Q: What does GGA-PBE give for CaNi5 [P6/mmm]?
A: The C13 is 82.29 GPa, the C33 is 263.6 GPa, the C44 is 67.58 GPa, the largest atomic spin magnetic moment is 0.531 μB, the Poisson's ratio from the Hill-averaged bulk and shear moduli is 0.278 and the longitudinal wave speed cL in a polycrystal is 5.652 km/s.

Q: What does GFN1-xTB (tight binding) give for cubic indium(III) nitride (remark: without LO-TO splitting)?
A: The top zone-centre optical mode is 425 cm^-1.
Measurements on InN (F-43m) find a highest zone-centre phonon of 457 cm⁻¹ (film, Raman scattering).

Task: estimate the PET-MAD-S 1.6+D3(BJ) (machine-learned potential) result for WSTe [P-6m2] (at 6 GPa).
Answer: average volume per atom 19.4 Å³ per atom

Q: What does SCAN give for NbWSe4 [Cm] (remark: doubtful: it includes the strain energy of another functional's geometry)?
A: The formation energy per atom is -0.69 eV atom⁻¹.

Task: estimate the GW (G0W0@PBE) result for 4H-carborundum [P6_3mc] (+2.4% uniaxial strain along [1-100], other dimensions held).
Answer: calculated band-gap energy 2.94 eV
In experiments on unstrained SiC (4H polytype, P63mc), the band gap is 3.26 eV.

Task: estimate the GFN1-xTB (tight binding) result for ordered MoS1.5Se0.5 [P-3m1] (+4.5% shear strain between [1-100] and [11-20]).
Answer: me* 0.99 m0

Task: estimate the GGA-PBEsol result for ordered W0.5Mo0.5N [P-3m1] (remark: doubtful: it includes the strain energy of another functional's geometry).
Answer: formation energy per atom -0.72 eV atom⁻¹

Q: What does SevenNet-0 (machine-learned potential) give for strontium metaplumbate (SrPbO3) [Imma]?
A: The Debye temperature ΘD from the average sound velocity is 319.4 K.

Task: estimate the MACE-MPA-0+D3(BJ) (machine-learned potential) result for Al2GaP2As [P3m1].
Answer: average volume per atom 21.0 Å³ per atom

Task: estimate the GGA-PBEsol result for 2H-copper(I) aluminate (-4.5% uniaxial strain along [0001]) (remark: doubtful).
Answer: uniaxial tensile stress (negative in compression) -24.98 GPa

Task: estimate the MACE-MPA-0 (machine-learned potential) result for Cu4O3 [I41/amd] (+1.2% biaxial strain in the (001) plane).
Answer: total energy per atom referenced to zero strain 1.217 meV/atom and mean in-plane stress (negative in compression) 1.313 GPa

Q: What does PBE0@PBE give for BeZn3S4 [P3m1] (+2% biaxial strain in the (11-20) plane, other dimensions held)?
A: The calculated band-gap energy is 4.26 eV.

Task: estimate the GGA-PBE result for V5B2Si T2 phase.
Answer: N(E) within ~0.4 eV of EF 0.455 states/eV per atom

Task: estimate the r²SCAN+rVV10 result for TaGe2Sb [P3m1] (on the lattice of VGe2Sb).
Answer: N(E) within ~0.4 eV of EF 0.503 states/eV per atom

Task: estimate the GGA-PBEsol result for IrRu3GeSi3 [R3] (at 4.5 GPa).
Answer: N(E) within ~0.2 eV of EF 0.632 states/eV per atom

Task: estimate the HSE06@PBE result for germanium(IV) nitride (Ge3N4) [P31c] (-2% biaxial strain in the (0001) plane).
Answer: calculated smallest direct gap 4.198 eV